With r2SCAN+U, we obtain for Co<sub>2</sub>V<sub>2</sub>O<sub>7</sub> (space group C2/m) a volume of 11.5 Å³/atom. When Co2V2O7 (P21/c) is measured, the volume is 11.71 Å³/atom (diffraction).

With r2SCAN+U, we obtain for TaMoO<sub>4</sub> (space group P2<sub>1</sub>/c) a volume of 12.0 Å³/atom.

Calculations on CsNaLi<sub>2</sub>(N<sub>3</sub>)<sub>4</sub> (space group C2/m) with r2SCAN yield a volume of 14.7 Å³/atom.

With r2SCAN, we obtain for Li<sub>2</sub>PtSi<sub>3</sub> (space group P6<sub>3</sub>/mmc) a volume of 14.4 Å³/atom.

With r2SCAN, we obtain for MnOsIrGa (space group F-43m) a volume of 13.6 Å³/atom.

Calculations on Na<sub>3</sub>VS<sub>4</sub> (space group P-42<sub>1</sub>c) with r2SCAN+rVV10 yield a volume of 21.4 Å³/atom.

Calculations on Cs<sub>2</sub>OsO<sub>5</sub> (space group P6<sub>3</sub>/mmc) with r2SCAN yield a volume of 22.0 Å³/atom.

With r2SCAN+rVV10, we obtain for perovskite BaZrS3 (space group Pnma) a volume of 24.9 Å³/atom.

Calculations on VNCl (space group Pmmn) with r2SCAN+rVV10 yield a volume of 15.4 Å³/atom.

With r2SCAN+rVV10, we obtain for BaHPO<sub>4</sub>·H<sub>2</sub>O (space group P1) a volume of 11.1 Å³/atom.

With PBE, we obtain for KLiSiF6 (space group F-43m) a volume of 13.0 Å³/atom.

Calculations on Cs<sub>2</sub>CuTaS<sub>4</sub> (space group Fddd) with r2SCAN+rVV10 yield a volume of 30.1 Å³/atom.

With r2SCAN+U, we obtain for LiReO<sub>4</sub> (space group P6<sub>3</sub>mc) a volume of 25.0 Å³/atom. In experiments on LiReO4 (P-1), the volume is 14.47 Å³/atom (diffraction).

With r2SCAN, we obtain for Ta<sub>5</sub>Ni<sub>2</sub>Ge (space group Fmmm) (spin polarization neglected) a volume of 15.7 Å³/atom.

Calculations on Cs<sub>2</sub>Se (space group P4<sub>2</sub>/mnm) with PBE yield a volume of 62.2 Å³/atom.

Calculations on Sr<sub>2</sub>RuH<sub>6</sub> (space group Fm-3m) with r2SCAN yield a volume of 12.2 Å³/atom. When Sr2RuH6 (Fm-3m) is measured, the volume is 12.19 Å³/atom (diffraction).

With PBE, we obtain for Hf<sub>2</sub>ZrO<sub>6</sub> (space group P4<sub>2</sub>/mnm) a volume of 12.9 Å³/atom.

Calculations on NaBC<sub>5</sub> (space group Pm) with r2SCAN yield a volume of 10.9 Å³/atom.

With r2SCAN+U, we obtain for ZnMo<sub>2</sub>O<sub>2</sub>(P<sub>2</sub>O<sub>7</sub>)<sub>2</sub> (space group P-42<sub>1</sub>c) a volume of 18.5 Å³/atom.

Calculations on SrAu<sub>2</sub>Ga<sub>2</sub> (space group I4/mmm) with r2SCAN yield a volume of 21.5 Å³/atom.

Calculations on Li5Mn3N6 (space group P31m) with r2SCAN yield a volume of 8.5 Å³/atom.

Calculations on Nb<sub>2</sub>AuC (space group P6<sub>3</sub>/mmc) with r2SCAN+rVV10 yield a volume of 14.8 Å³/atom.

With HSEsol, we obtain for Al<sub>2</sub>TeS<sub>2</sub> (space group Cc) a volume of 24.5 Å³/atom.

Calculations on AlV(OH)6 (space group P1) with r2SCAN+U+rVV10 yield a volume of 7.0 Å³/atom.

Calculations on BiCu<sub>2</sub>O<sub>4</sub> (space group I4<sub>1</sub>/a) with PBE yield a volume of 12.0 Å³/atom.

With r2SCAN+rVV10, we obtain for La2PoI2 (space group P-3m1) a volume of 39.8 Å³/atom.

With r2SCAN+rVV10, we obtain for Cr<sub>3</sub>COF<sub>3</sub> (space group Imm2) a volume of 10.6 Å³/atom.

With r2SCAN, we obtain for KSbN<sub>2</sub> (space group R-3m) a volume of 14.4 Å³/atom.

Calculations on FrFeF<sub>3</sub> (space group C222<sub>1</sub>) with r2SCAN+U yield a volume of 17.5 Å³/atom.

With r2SCAN, we obtain for ZrTiSn (space group P6<sub>3</sub>/mmc) a volume of 20.0 Å³/atom.

With HSEsol, we obtain for Tl2ZrO3 (space group Cmcm) a volume of 18.3 Å³/atom.

With r2SCAN+U, we obtain for NiCo<sub>2</sub>MnO<sub>6</sub> (space group R3) a volume of 9.0 Å³/atom.